formula & symmetry & system & theory & remark & atomic volume [A^3/atom] & experiment \\
\hline
D019 WCo3 & P63/mmc & -2% biaxial strain in the (0001) plane & EAM (force field) & - & 11.8 & unstrained WCo3 (P63/mmc): volume 11.69 Å³/atom (diffraction) \\
NaAlAsH & P63mc & - & DFT (r2SCAN) & - & 18.6 & - \\
Sn2ZnMgSe3Te & Cm & - & DFT (r2SCAN) & - & 28.1 & - \\
Mo4MgGeC2 & P-6m2 & - & PET-MAD-S 1.6 (machine-learned potential) & - & 13.9 & - \\
Ni7Mn & Fm-3m & - & DFT-PBEsol & - & 10.6 & - \\
CaF2 & Pnnm & - & PBEsol+D3 & - & 15.4 & CaF2 (Fm-3m): volume 13.59 Å³/atom (diffraction) \\
Zn2Pt2LaSr & P-3m1 & - & DFT (r2SCAN) & - & 23.1 & - \\
PbS2 & P63mc & - & rVV10 & doubtful: it relaxed to a cell whose proportions differ from the given one's by over 8% & 24.6 & - \\
HgZnSTe & Pmm2 & - & r2SCAN+SOC & - & 26.7 & - \\
Al2MgBaSi & Imm2 & - & DFT (r2SCAN) & - & 23.7 & - \\
ScZrY2P2 & Immm & (001) in-plane biaxial strain of -1.6% & WC & - & 19.8 & - \\
Mg6Ca2SrSb6 & P-31m & - & DFT (r2SCAN) & - & 29.2 & - \\